Calculated properties

HSE06 hybrid DFT gives Li2RaMnV2O8 (P-3) a computed band gap Eg of 3.82 eV.
r2SCAN meta-GGA predicts that BaAuInAl₂ (I4mm) has a computed band gap Eg of 0.00 eV.
HSE06 hybrid DFT predicts that AgPdIO6 (P-31c) has a computed band gap Eg of 1.95 eV.
r2SCAN meta-GGA predicts that Y4Co3 (R-3m) has a computed band gap Eg of 0.00 eV.
HSE06 hybrid DFT predicts that CsIn₃Br₈ (P3̄m1) has a computed band gap Eg of 2.69 eV.
HSE06 hybrid DFT gives K₂Sc₂P₂O (I4/mmm) a computed band gap Eg of 0.62 eV.
HSE06 hybrid DFT predicts that CsYbS₂ (R3̄m) has a computed band gap Eg of 2.26 eV.
HSE06 hybrid DFT predicts that BOS (P1) has a computed band gap Eg of 2.13 eV.
HSE06 hybrid DFT gives Sr2ZnMoO6 (I4/m) a computed band gap Eg of 3.65 eV. As measured, it has a band gap of 2.7 eV (powder, diffuse reflectance).
HSE06 hybrid DFT predicts that CsAgRhF₆ (P312) has a computed band gap Eg of 1.61 eV.
HSE06 hybrid DFT gives BaZn₃ScGaO₇ (P6₃mc) a computed band gap Eg of 4.15 eV.
HSE06 hybrid DFT predicts that Sr₂Mn₂Si₂C (C2/m) has a computed band gap Eg of 0.00 eV.